Calculated properties

orthorhombic VPd₂ (Pnma) by DFT (r2SCAN) → rigidity modulus 75 GPa, tensile modulus 197 GPa
NaCl-type LiBr by DFT (r2SCAN) → formation energy from the elements -1.74 eV atom⁻¹; vs measured: formation enthalpy -83.9 kcal/mol (NaCl type, 298 K)
monoclinic BaSnMoO₆ (Pc) by DFT (r2SCAN) → formation energy from the elements -2.36 eV atom⁻¹
monoclinic Na₂OsNbO₆ (P2₁/c) by hybrid DFT (HSE06) → highest magnetic moment on any atom 1.31 Bohr magnetons, net magnetization 0.00 T, FM stabilisation energy against the most favourable competing order -145 meV per magnetic atom
ZrNbMn2B8 (P2/m) by DFT (r2SCAN) → formation energy from the elements -0.57 eV atom⁻¹
tetragonal Mn₂CoGe (I4̄m2) by DFT (r2SCAN) → formation energy from the elements -0.15 eV atom⁻¹
monoclinic Ga₂TaO₅ (Cc), spin-restricted by DFT (r2SCAN) → mass density 7.05 g/cm3, cohesive energy per atom 5.90 eV atom⁻¹
cubic Hg₆SiPo₄S₄ (F4̄3m) by r2SCAN+rVV10 → magnetic moment per atom 0.00 μB per atom
monoclinic Sr₃In₂N₄ (C2/m), spin-restricted by DFT (r2SCAN) → calculated minimum direct energy gap 0.58 eV
tetragonal V₂Cr₄Ga₃N₃ (I4mm) by DFT (r2SCAN) → magnetic moment per atom 0.00 μB per atom
Ti7Mn4Co4Ga (P-43m), double counting: fixed, bands: pbesol, kelvin: 600 by PBEsol+DMFT at 600 K with a fixed double counting → DMFT magnetic-ion character of the band-edge states (lesser of the two edge values, 0 if there is no gap or a broad band defines it) 0.00 %
triclinic Cu₃Pd(P₂O₇)₂ (P1̄) by hybrid DFT (HSE06) → calculated minimum direct energy gap 3.05 eV
monoclinic KZn₂Po₂ (P2₁/c) by DFT (r2SCAN) → magnetic moment per atom 0.00 μB per atom
GeC (R-3m) by r2SCAN+rVV10 → cell volume per atom 12.2 Å³ per atom
hexagonal ZrMoGa₃ (P6₃/mmc) by DFT (r2SCAN) → magnetic moment per atom 0.00 μB per atom
triclinic ZrWO₅ (P1̄) by r2SCAN+rVV10 → mass density 6.96 g/cm3, E_hull (compound itself excluded from the hull) 34 meV atom⁻¹, cohesive energy per atom 7.02 eV atom⁻¹
cubic Co₃Sn₇ (Im3̄m) by DFT (r2SCAN) → bulk elastic modulus 104 GPa
Sr3MnAsF5 (P63mc) by hybrid DFT (HSE06) → magnetic moment per atom 0.00 μB per atom
triclinic Cr₂GeO₅ (P1̄) by r2SCAN+U+rVV10 → mass density 5.44 g/cm3, E_hull (compound itself excluded from the hull) 34 meV atom⁻¹
tetragonal Ag₂CdGeTe₄ (P4̄2₁m) by r2SCAN+rVV10 → bulk elastic modulus 46 GPa
orthorhombic Ca₉La₃Ni₃Ti₅TaN₁₈ (Fmm2) by DFT (r2SCAN) → formation energy from the elements -1.36 eV atom⁻¹
CoPd2Se2 (Ibam) by DFT (PBEsol) → rigidity modulus 52 GPa, tensile modulus 140 GPa
GeRuO4 (P21/c) by r2SCAN+U → highest magnetic moment on any atom 1.13 Bohr magnetons, net magnetization 0.00 T, FM stabilisation energy against the most favourable competing order -112 meV per magnetic atom
tetragonal NiCuSi₂ (P4̄m2) by DFT (r2SCAN) → formation energy from the elements -0.20 eV atom⁻¹
orthorhombic YCoGe₂(111) surface (Cmcm), spin-restricted by DFT (r2SCAN) → specific surface energy 1.32 J/m2
CsFeO2 (Pbca) by r2SCAN+U → highest magnetic moment on any atom 3.67 Bohr magnetons, net magnetization 0.00 T, FM stabilisation energy against the most favourable competing order -344 meV per magnetic atom; vs measured: ordered moment 3.9 μB (for Fe, neutron powder diffraction)
tetragonal Co₂RhGa₂ (I4/mmm), double counting: fixed, bands: r2scan, kelvin: 600 by r2SCAN+DMFT at 600 K with a fixed double counting, paramagnetic → band gap of the paramagnetic state from DMFT 0.0 eV, DMFT long-time local moment along one axis in the paramagnetic state, maximum over sites 0.76 Bohr magnetons, largest instantaneous local magnetic moment along one axis from DMFT 1.54 Bohr magnetons
cubic VSi (P2₁3) by DFT (r2SCAN) → mass density 5.02 g/cm3, E_hull (compound itself excluded from the hull) 104 meV atom⁻¹, cohesive energy per atom 5.12 eV atom⁻¹, Fermi-level density of states 0.42 per eV per atom
tetragonal Bi (I4₁/a) by r2SCAN+rVV10 → cell volume per atom 37.0 Å³ per atom; vs measured: Bi (R-3m): volume 35.38 Å³/atom (diffraction)
orthorhombic LiSi₂N₃(010) surface (Cmc2₁) by DFT (r2SCAN) → specific surface energy 2.12 J/m2
orthorhombic CaRu₂Se₅ (Pmn2₁), spin-restricted by DFT (r2SCAN) → formation energy from the elements -0.90 eV atom⁻¹
monoclinic ordered Zr₀.₅Ti₀.₅O₂ (P2₁/c) by hybrid DFT (HSE06) → calculated VBM–CBM gap 4.32 eV; vs measured: Zr0.5Ti0.5O2 (alloy, Pbcn): band gap 3.65 eV (diffuse reflectance at room temperature)